Crystal & Symmetry & System & lab value & Method & Remark & Result \\
\hline
PaAsTe & #129 & - & - & SevenNet-l3i5 (machine-learned potential) & without LO-TO splitting & maximum zone-center phonon frequency (no LO-TO splitting) 175 cm-1 \\
SnMnCl$_{6}$ & #149 & at the lattice parameters of MgSnCl$_{6}$ & - & MACE-MPA-0 (machine-learned potential) & - & polycrystalline shear modulus in the Voigt-Reuss-Hill approximation 15.43 GPa; VRH Young's modulus 39.49 GPa; elastic stiffness c11 48.77 GPa; elastic stiffness c12 19.51 GPa; elastic stiffness c13 18.12 GPa; elastic stiffness c33 60.43 GPa \\
Al$_{3}$As$_{2}$Sb & #71 & - & - & MVS & - & DOS near E$_{F}$ (about ±0.2 eV) 0.220 states/eV per atom \\
Ba4CuAgAu2O8 & I4/mmm & - & - & DFT-PBEsol & - & formation energy -1.58 eV per atom \\
copper(II) metasilicate & #161 & - & - & mBEEF & - & net magnetic moment μ 0.20 μB per atom \\
NiMnGe & #194 & AFM ↑↓↑↓ & - & DFT-HSE06 & - & maximum local spin moment 3.869 Bohr magnetons \\
chalcopyrite magnesium germanium diphosphide & - & (001) in-plane biaxial strain of +3% & - & MGGAC & - & harmonic mean of the directional hole effective masses 0.354 m_0; median energy of optical excitations 5.309 eV \\
C$_{6}$H$_{7}$N$_{3}$O$_{3}$ & #14 & (001) in-plane biaxial strain of +0.8% & unstrained C6H7N3O3 (P21/c): volume 9.46 Å³/atom (173 K, diffraction) & PET-OMat-S+D3(BJ) (machine-learned potential) & - & mean atomic volume 9.4 Å^3/atom \\
Bi$_{2}$Ni$_{2}$ScCe & #115 & at the lattice parameters of LaCeNi$_{2}$Bi$_{2}$ & - & DFT-PBEsol & doubtful & DOS near E$_{F}$ (about ±0.2 eV) 1.466 states/eV per atom \\
Ca$_{5}$P$_{8}$ & #12 & - & a = 6.899, b = 11.883 Å (experimental cell quoted from ICSD 74854, on the paper's own axes) & DFT-HSE06 & - & unit cell dimension a 6.915 Å; lattice parameter b 11.89 Å; unit-cell parameter c 7.490 Å; volumetric mass density 2.544 g/cm^3; mean nearest-neighbour distance 2.445 Å; β (conventional cell) 108.2 ° \\
AgKH$_{3}$ & #139 & - & - & DFT-PBEsol & - & elastic stiffness c44 26.21 GPa; Poisson's ratio from the Hill-averaged bulk and shear moduli 0.185; polycrystalline P-wave velocity 3.171 km/s; transverse wave speed c$_{T}$ in a polycrystalline solid 1.972 km/s; Debye temperature (elastic) 278.5 K \\
TiZrRb$_{4}$Sb$_{4}$ & #23 & - & - & DFT-HSE06 & - & unit cell dimension a 7.144 Å; lattice parameter b 7.958 Å; unit-cell parameter c 14.97 Å; volumetric mass density 3.778 g/cm^3; mean nearest-neighbour distance 3.128 Å \\
Ga$_{5}$InP$_{2}$Sb$_{4}$ & #156 & (0001) plane strained biaxially by +1.5%, remaining dimensions unchanged & - & SOGGA & - & strain energy per atom 4.594 meV/atom; mean in-plane normal stress in the tension-positive convention 1.939 GPa \\
ZrZnCu$_{2}$S$_{4}$ & #31 & - & - & BLYP & - & theoretical bandgap energy 1.34 eV \\
Hg$_{2}$Sr$_{3}$P$_{4}$ & #12 & (010) in-plane biaxial strain of +2% & - & DFT-PBEsol & - & strain energy per atom 5.807 meV/atom; mean in-plane normal stress in the tension-positive convention 1.950 GPa \\
Pd$_{6}$TiGe$_{6}$ & #191 & - & - & PBEsol+DMFT & - & max. long-lived d moment (PM state) 0.762 Bohr magnetons; maximum instantaneous local moment of a d shell 1.750 Bohr magnetons; quasiparticle mass enhancement 1.386 \\
LiCN & Pmmn & - & - & DFT-PBEsol & - & theoretical direct band gap 4.710 eV \\
NiFeS & #164 & - & - & rev-vdW-DF2 & - & mean atomic volume 12.6 Å^3/atom \\
OsMn2Al3 & P4/mmm & - & - & SevenNet-0 (machine-learned potential) & - & mean atomic volume 13.5 Å^3/atom \\
Sr3Cu2Zn2As4 & P-3m1 & - & - & PET-MAD-S 1.6 (machine-learned potential) & - & formation energy -0.90 eV per atom \\
Cs2NiIClBr2 & Pm & on the lattice of Cs2PtIClBr2 & - & DFT-PBEsol & - & Debye temperature (elastic) 116.6 K \\
C$_{3}$I$_{3}$P$_{3}$ & #167 & 3 GPa & - & DFT (LDA) & - & mean atomic volume 22.3 Å^3/atom \\
B8 aluminium arsenide & - & +2% strain applied along the [0001] axis & - & DFT-HSE06 & - & DOS near E$_{F}$ (about ±0.2 eV) 0.172 states/eV per atom; mean magnitude of the group velocity on the Fermi surface 6.636 10⁵ m/s; uniaxial stress σ (positive in tension) 2.735 GPa \\
Nb$_{3}$Si$_{2}$ & #127 & 10 GPa & - & DFT-r2SCAN & doubtful: the average over energy may be far from the value at the Fermi level itself, and can even change the other way & DOS near E$_{F}$ (about ±0.2 eV) 0.628 states/eV per atom \\
discandium trisulfide & #70 & 1.5 GPa & Sc2S3 (Fddd) at ambient pressure: band gap 2.8 eV & DFT-r2SCAN & - & theoretical direct band gap 1.325 eV \\
MnCuGa2 & P4/mmm & - & - & PBEsol+DMFT & - & max. long-lived d moment (PM state) 2.516 Bohr magnetons; maximum instantaneous local moment of a d shell 2.939 Bohr magnetons \\
IrPdSi$_{2}$ & #99 & - & - & DFT-PBEsol & - & frequency of the lowest Γ-point optical mode (negative values denote imaginary frequencies) 124.2 cm-1; reflectance (589 nm) 46.30 %; RI at 589 nm 3.969; extinction coefficient at 589 nm 2.208; RI at 193 nm 2.154; extinction coefficient at 193 nm 2.225 \\
AuAlTi2O6 & P4/mmm & at 12 GPa & - & DFT-r2SCAN & - & volumetric change -5.397 % \\
SnNa$_{2}$Br$_{4}$ & #65 & - & - & PET-OMat-S (machine-learned potential) & - & incompressibility 11 GPa \\
Hf$_{2}$CN & #12 & 1.5 GPa & - & DFT-r2SCAN & - & reflectance (589 nm) 43.44 %; RI at 589 nm 0.952; extinction coefficient at 589 nm 1.709; RI at 193 nm 2.506; extinction coefficient at 193 nm 1.784 \\
HgZn4S3Se2 & Imm2 & -1.2% biaxial strain in the (100) plane & - & DFT-HSE06 & - & maximum first-shell Zn–neighbour separation r$_{max}$ 2.450 Å; (100) out-of-plane strain 0.972 % \\
CrLiNaO$_{4}$ & #82 & - & - & DFT-r2SCAN & doubtful & harmonic mean of the directional hole effective masses 7.483 m_0 \\